## LaRh2Ga2 (space group P4/nmm)
r²SCAN results
plasma frequency: 3.8 eV
v_F,rms: 0.48 ×10⁶ m/s
electronic density of states N(E_F) for both spin directions: 0.46 per eV per atom
electron–phonon mass-enhancement parameter λ: 0.90
electron–phonon transport coupling constant λ_tr: 0.93
energy below which phonons contribute 50% of the transport coupling constant λ_tr: 5.4 meV
experiment: electron–phonon coupling constant 0.641 (polycrystal, by McMillan's formula, McMillan formula)

## ScRu6P4 (space group P-6m2)
r²SCAN results
plasma frequency: 3.1 eV
v_F,rms: 0.35 ×10⁶ m/s
ω_log: 20 meV
coupling-weighted RMS phonon energy: 26 meV
λ⟨(ħω)²⟩: 300 meV²
λ-weighted median phonon energy: 21 meV

## Y2RuAl4Ge2 (space group I4/mmm)
r²SCAN results
a-axis plasma energy: 3.7 eV
ħω_p,c: 2.8 eV

## Ti2GaC MAX phase (space group P63/mmc)
r²SCAN results
plasma frequency: 3.9 eV
v_F,rms: 0.49 ×10⁶ m/s
electronic density of states N(E_F) for both spin directions: 0.32 per eV per atom
electron–phonon mass-enhancement parameter λ: 0.19
electron–phonon transport coupling constant λ_tr: 0.23
energy below which phonons contribute 50% of the transport coupling constant λ_tr: 31 meV

## Ni3N (space group P6322)
r²SCAN results
plasma frequency: 3.0 eV
v_F,rms: 0.24 ×10⁶ m/s
electronic density of states N(E_F) for both spin directions: 0.59 per eV per atom
electron–phonon mass-enhancement parameter λ: 0.31
electron–phonon transport coupling constant λ_tr: 0.29
energy below which phonons contribute 50% of the transport coupling constant λ_tr: 20 meV

## TaW3 (space group Fm-3m)
r²SCAN results
plasma frequency: 7.1 eV
v_F,rms: 0.90 ×10⁶ m/s
electronic density of states N(E_F) for both spin directions: 0.39 per eV per atom
electron–phonon mass-enhancement parameter λ: 0.20
electron–phonon transport coupling constant λ_tr: 0.21
energy below which phonons contribute 50% of the transport coupling constant λ_tr: 20 meV

## BaPdGe3 (space group I4mm)
r²SCAN results
plasma frequency: 5.0 eV
v_F,rms: 0.78 ×10⁶ m/s
electronic density of states N(E_F) for both spin directions: 0.34 per eV per atom
electron–phonon mass-enhancement parameter λ: 0.47
electron–phonon transport coupling constant λ_tr: 0.46
energy below which phonons contribute 50% of the transport coupling constant λ_tr: 14 meV

## LaRhAs (space group I41md)
r²SCAN results
a-axis plasma energy: 3.3 eV
ħω_p,c: 2.5 eV